Computed values

[HSEsol] ScGaAl2N4 [Cm], at 10 GPa: calculated lowest direct bandgap = 4.743 eV
[LDA] orthorhombic NiBiO3, (001) in-plane biaxial strain of +2%: length of lattice vector a = 5.537 Å, b-axis lattice constant = 7.599 Å, unit-cell parameter c = 5.158 Å, density = 9.661 g/cc, average nearest-neighbor distance ⟨d_NN⟩ = 2.012 Å, shortest bond length from Bi to its first coordination sphere = 2.294 Å
[PBE] Fe4Mn8Y [I4/mmm]: atomic volume = 12.5 Å³/atom
[PBEsol0] zinc-blende CdO, (001) in-plane biaxial strain of -1.5%: calculated lowest direct bandgap = 1.556 eV; vs measured: unstrained CdO (Fm-3m): smallest direct gap 2.3 eV (approximate)
[GFN1-xTB (tight binding)] ordered InAs0.75P0.25 [P-43m]: atomic volume = 27.7 Å³/atom
[LDA] CdHg5Te6 [C2], +3% biaxial strain in the (001) plane, other dimensions held: calculated lowest direct bandgap = 0.478 eV
[r2SCAN] Ta2ZrC3 [P21/m], -1% strain applied along the [001] axis: density of states within about 0.4 eV of the Fermi energy = 0.270 states/eV per atom, strain-induced change in total energy = 1.691 meV atom⁻¹, uniaxial stress (tension positive) = -4.712 GPa
[PBE+U] CsK2Ni2F9 [P63/mmc]: atomic volume = 16.7 Å³/atom
[HSE06@PBE] WSTe [P63mc]: calculated lowest direct bandgap = 1.996 eV
[CHGNet 0.3.0 (machine-learned potential)] HfSnO4 [Cmmm]: lowest q = 0 optical phonon frequency ν_opt (minus sign if imaginary) = 94.71 cm⁻¹
[r2SCAN] SrKCO3F [P-6m2]: atomic volume = 16.0 Å³/atom; vs measured: volume 16.07 Å³/atom (293 K, diffraction)
[PET-OMAD-S (machine-learned potential)] TiO2 (anatase): atomic volume = 11.3 Å³/atom; vs measured: volume 11.17 Å³/atom (diffraction)
[RPBE] ordered PbHf0.5Ti0.5O3 [Amm2] (remark: doubtful): electron effective mass = 1.10 m_e
[rigid-ion Morse (force field)] ordered Ba0.5Ca0.5SnO3 [P4/mmm] (remark: without LO-TO splitting): ω_max(Γ) = 790 cm⁻¹
[optB86b-vdW] Cu3FeZr2 [R-3m], fixed Zr2FePt3 cell: calculated E_g = 0.00 eV
[optB88-vdW] PbRbI2Br [Pmmm], 3 GPa: calculated E_g = 1.61 eV
[PBE+D3(BJ)] NbAlAs2Cl2 [P2/m], 2 GPa (remark: doubtful): density of states within about 0.2 eV of the Fermi energy = 0.475 states/eV per atom
[MACE-MPA-0 (machine-learned potential)] AsGaAl2N4 [Pm]: enthalpy of formation = -0.56 eV atom⁻¹
[r²SCAN+D4] ordered In0.75Ga0.25Se [Pm], -1.2% strain applied along the [100] axis: electron effective mass = 0.12 m_e
[LDA] SnTaCa2O6 [P4/mmm], 2.5 GPa: volume change = -1.496 %
[SevenNet-l3i5 (machine-learned potential)] ordered Mg0.8Cd0.2O [I4/mmm] (remark: without LO-TO splitting): ω_max(Γ) = 614 cm⁻¹
[GFN1-xTB (tight binding)] ordered Sn0.5Ge0.5 [F-43m], 6 GPa: enthalpy with the Pmma phase taken as zero = 38.81 meV atom⁻¹
[PBE] Au3CsAsCl [P3m1]: lowest q = 0 optical phonon frequency ν_opt (minus sign if imaginary) = 10.74 cm⁻¹
[PET-OMat-S (machine-learned potential)] HCdOCl [P63mc]: atomic volume = 16.0 Å³/atom; vs measured: volume 14.87 Å³/atom (diffraction)
[PBEsol+D3(BJ)] ordered In0.25Ga0.375Al0.375N [Pm]: directional harmonic mean hole mass ⟨1/m_h*⟩⁻¹ = 0.593 m_e
[PBE] ordered Mo0.5W0.5Ru2Co [P-6m2], (0001) in-plane biaxial strain of +1%: length of lattice vector a = 2.760 Å, unit-cell parameter c = 16.89 Å, density = 11.95 g/cc, average nearest-neighbor distance ⟨d_NN⟩ = 2.609 Å, shortest bond length from Co to its first coordination sphere = 2.572 Å, longest Co bond length in the first coordination shell = 2.760 Å
[PBEsol0] ordered In0.25Al0.75N [Pm]: calculated lowest direct bandgap = 3.880 eV
[PBEsol] InCuO [P2/c], +3% uniaxial strain along [100]: length of lattice vector a = 4.873 Å, b-axis lattice constant = 6.576 Å, unit-cell parameter c = 6.560 Å, density = 6.342 g/cc, average nearest-neighbor distance ⟨d_NN⟩ = 1.979 Å, shortest bond length from Cu to its first coordination sphere = 1.805 Å
[PBEsol] YInGa2O6 [R3], on the lattice of ScInGa2O6 (remark: without LO-TO splitting): ω_max(Γ) = 683 cm⁻¹
[PBEsol] CuHg3 [Fm-3m]: atomic volume = 19.3 Å³/atom
[GLLB-SC] GaY3O6 [Cmc21], +1% strain applied along the [001] axis (remark: doubtful): directional harmonic mean hole mass ⟨1/m_h*⟩⁻¹ = 2.367 m_e
[SCAN] Co2LaGeSi [I4mm] (remark: doubtful: it includes the strain energy of another functional's geometry): enthalpy of formation = -0.62 eV atom⁻¹